{"formula": "AlBN₂", "sg": "#8", "xc": "HSE06@PBE", "theoretical Eg (direct) [eV]": 4.834}
{"formula": "2H-zinc sulfide", "xc": "DFT (PBEsol)", "remark": "doubtful: it includes the strain energy of another functional's geometry", "enthalpy of formation [eV per atom]": -0.82, "expt.": "ZnS (phase not stated): formation enthalpy -205.98 kJ/mol (298.15 K)"}
{"formula": "γ-triphosphorus pentanitride(1 0 0) surface", "sg": "#44", "case": "5.2 Å film", "xc": "SevenNet-0 (machine-learned potential)", "surface energy per unit area [J m-2]": 1.47}
{"formula": "HfVO₄", "sg": "#7", "xc": "MACE-MPA-0 (machine-learned potential)", "average volume per atom [Å³/atom]": 11.0}
{"formula": "W₆Mo(1 1 0) surface", "sg": "#12", "case": "4.3 Å film", "xc": "r2SCAN meta-GGA", "theoretical energy gap [eV]": 0.00}
{"formula": "IrO2", "sg": "P42/mnm", "xc": "DFT (PBEsol)", "cell length a [Å]": 4.467, "lattice constant c [Å]": 3.151, "crystal density [g/cm3]": 11.84, "average distance from each atom to its closest neighbor [Å]": 1.950, "min. internuclear distance [Å]": 1.950, "expt.": "a = 4.498, c = 3.154 Å (powder, X-ray diffraction peak positions), density 11.7 g/cm³"}
{"formula": "CdHgSe₂(11-20) surface", "sg": "#156", "case": "4.4 Å film", "xc": "PBE+D3(BJ)", "ionisation energy [eV]": 5.71}
{"formula": "ZrSiC₂(11-20) surface", "sg": "#160", "case": "6.6 Å film", "xc": "r2SCAN meta-GGA", "surface energy per unit area [J m-2]": 1.45}
{"formula": "Mg₂Cd₂ZnCuO₆", "sg": "#8", "xc": "MACE-MPA-0 (machine-learned potential)", "average volume per atom [Å³/atom]": 13.6}
{"formula": "Sb₄S₃Te₃", "sg": "#8", "xc": "PET-MAD-S 1.6+D3(BJ) (machine-learned potential)", "average volume per atom [Å³/atom]": 28.9}
{"formula": "Cd₂SSe", "sg": "#156", "case": "gallium-on-cadmium substitution (Ga_Cd) (next to 4 S), 25% Ga", "xc": "r2SCAN meta-GGA", "cell length a [Å]": 4.287, "lattice constant c [Å]": 13.31, "mean dopant–neighbour distance over the 4 closest atoms [Å]": 2.486, "relative change in volume per atom [%]": -2.514}
{"formula": "SnCrTe₃", "case": "free-standing 2D crystal", "xc": "SCAN", "net magnetization [μB per atom]": 0.60}